{"compound": "NbSi6V2", "space_group": "C222, #21", "system": "at 4 GPa", "method": "PBEsol", "mean atomic volume [Å³/atom]": 13.0}
{"compound": "molybdenum", "space_group": "Fm-3m, #225", "experimental value": "Mo (Im-3m): volume 15.57 Å³/atom (diffraction)", "method": "CHGNet 0.3.0 (machine-learned potential)", "mean atomic volume [Å³/atom]": 16.2}
{"compound": "O6Sr2TiZr", "space_group": "P4/mmm, #123", "system": "at 2 GPa", "method": "PET-MAD-S 1.6 (machine-learned potential)", "mean atomic volume [Å³/atom]": 12.9}
{"compound": "AsGa4P3", "space_group": "Amm2, #38", "system": "+0.75% uniaxial strain along [100]", "method": "PET-MAD-S 1.6 (machine-learned potential)", "mean atomic volume [Å³/atom]": 20.9}
{"compound": "15R-silicon carbide", "experimental value": "SiC (P3m1): volume 10.35 Å³/atom (diffraction)", "method": "PBEsol", "mean atomic volume [Å³/atom]": 10.6}
{"compound": "CdMgO4Zn2", "space_group": "Pm, #6", "system": "-0.8% biaxial strain in the (001) plane", "method": "PBE", "mean atomic volume [Å³/atom]": 13.3}
{"compound": "Au3O8Sb3Sr2", "space_group": "R32, #155", "method": "SevenNet-l3i5 (machine-learned potential)", "mean atomic volume [Å³/atom]": 15.9}
{"compound": "Ru4Ge3Si", "space_group": "R3", "method": "LAK", "mean atomic volume [Å³/atom]": 14.5}
{"compound": "A15 AuTi3", "experimental value": "volume 16.54 Å³/atom (diffraction)", "method": "PBEsol", "mean atomic volume [Å³/atom]": 16.1}
{"compound": "cubic PbTiO3", "space_group": "Pm-3m", "system": "at 6 GPa", "experimental value": "PbTiO3 (P4mm) at ambient pressure: volume 12.68 Å³/atom (298 K, diffraction)", "method": "RPBE", "mean atomic volume [Å³/atom]": 12.4}
{"compound": "MgPbSSe", "space_group": "R3m, #160", "method": "PBE", "mean atomic volume [Å³/atom]": 23.8}
{"compound": "MgSnSeTe", "space_group": "P4/mmm", "system": "+1.5% uniaxial strain along [110]", "method": "PBE", "mean atomic volume [Å³/atom]": 27.5}
{"compound": "Cd2In", "space_group": "I4/mmm, #139", "method": "PBEsol", "mean atomic volume [Å³/atom]": 23.0}
{"compound": "TiO2", "space_group": "Fd-3m", "experimental value": "TiO2 (P42/mnm): volume 10.41 Å³/atom (diffraction)", "method": "PBE", "mean atomic volume [Å³/atom]": 24.6}
{"compound": "CrB-type HfAl", "space_group": "Cmcm", "method": "PBE", "mean atomic volume [Å³/atom]": 19.1}
{"compound": "AsCaFe2P", "space_group": "P3m1, #156", "system": "at 4 GPa", "method": "PET-OMat-S (machine-learned potential)", "mean atomic volume [Å³/atom]": 16.3}
{"compound": "TlPbI2Br", "space_group": "Pmmm", "method": "MACE-MPA-0 (machine-learned potential)", "mean atomic volume [Å³/atom]": 44.8}
{"compound": "Al2B2N5Sc", "space_group": "R3m, #160", "method": "PET-OMat-S (machine-learned potential)", "mean atomic volume [Å³/atom]": 9.5}
{"compound": "Au2Sc", "space_group": "I4/mmm, #139", "method": "PBEsol", "mean atomic volume [Å³/atom]": 17.8}
{"compound": "CGeRb4S2Si2", "space_group": "Cm, #8", "system": "+1.6% uniaxial strain along [100]", "method": "PBE", "mean atomic volume [Å³/atom]": 29.3}
{"compound": "tungsten trisulfide", "space_group": "P-421m, #113", "system": "at 1 GPa", "method": "optB88-vdW", "mean atomic volume [Å³/atom]": 28.8}
{"compound": "N2NbTi", "space_group": "I41/amd, #141", "method": "PET-OMAD-S (machine-learned potential)", "mean atomic volume [Å³/atom]": 9.9}
{"compound": "Ru4Cu3Al3", "space_group": "C2/m", "system": "-1.5% biaxial strain in the (001) plane", "method": "PET-OMAD-S (machine-learned potential)", "mean atomic volume [Å³/atom]": 12.7}
{"compound": "InAl2As3", "space_group": "P3m1", "method": "PET-OMAD-S (machine-learned potential)", "mean atomic volume [Å³/atom]": 24.6}